Simulation summary

| formula | symmetry | system | experimental value | theory | result |
|---|---|---|---|---|---|
| B2 ZrRu | - | under 6 GPa | - | PBEsol | DOS near E_F (about ±0.2 eV) 0.295 states/eV per atom; average electron speed at the Fermi level 6.634 10⁵ m/s; direction-averaged Drude plasma frequency 5.161 eV; direction-averaged resistivity scaling figure of merit (ρ_0λ) 14.88 10⁻¹⁶ Ω m² |
| CuGaS₂ | Pmn2₁, No. 31 | - | CuGaS2 (I-42d): volume = 18.72 Å³/atom (diffraction) | PET-MAD-S 1.6 (machine-learned potential) | V/N 19 Å³ per atom |